Simulation summary

With r2SCAN meta-GGA, we obtain for Sc2Pd2LiAu (Amm2) an E_form of -0.74 eV atom⁻¹.

With r2SCAN meta-GGA, we obtain for monoclinic Au2LaSn2 (No. 11) a density ρ of 10.44 g cm⁻³, an average distance from each atom to its closest neighbor of 2.816 Å, an a of 4.683 Å, a b of 4.695 Å, a cell parameter along the c axis of 11.15 Å and a lattice angle β of the conventional cell of 91.20 deg.

With r2SCAN meta-GGA, we obtain for monoclinic CaGe2S3SrTe (No. 6) a density ρ of 3.902 g cm⁻³, an average distance from each atom to its closest neighbor of 2.627 Å, an a of 7.320 Å, a b of 4.073 Å, a cell parameter along the c axis of 7.492 Å and a lattice angle β of the conventional cell of 108.9 deg.

With DSH, we obtain for orthorhombic GaN8Sc7 (No. 65) (at the lattice parameters of Sc7InN8) a computed bandgap of 1.60 eV.

Calculations on tetragonal LaSn2 (No. 141) with r2SCAN meta-GGA yield an E_form of -0.62 eV atom⁻¹.

With r²SCAN+D3(BJ)-ATM, we obtain for tetragonal Li2SnTe4Zn (No. 121) a volume of 30.6 A^3/atom.

Calculations on orthorhombic CrMo3 (No. 71) with DFT-LDA yield an average DOS within approximately ±0.2 eV of the Fermi level of 0.683 states/eV per atom and an average Fermi velocity of 5.913 10⁵ m/s.

With MACE-MPA-0 (machine-learned potential), we obtain for trigonal C5Si4Ta (No. 156) a volume of 11.3 A^3/atom.

With vdW-DF3-opt1, we obtain for cubic MgTe (No. 216) (+2.4% uniaxial strain parallel to [110]) a computed bandgap of 2.24 eV. In experiments on unstrained MgTe (F-43m), the band gap is 3.67 eV (2 K).

Calculations on orthorhombic S2Si (+3% uniaxial strain parallel to [100]) with PBEsol+D3(BJ) (remark: doubtful: it relaxed to a cell whose proportions differ from the given one's by over 8%) yield a strain energy Es of 0.361 meV per atom and a uniaxial stress (tension positive) of 0.240 GPa.

With HSE06 hybrid DFT, we obtain for TiMoC2 (R3m) a volume of 10.1 A^3/atom.

With r2SCAN meta-GGA, we obtain for monoclinic Al4NP3 (No. 8) a volume of 17.5 A^3/atom.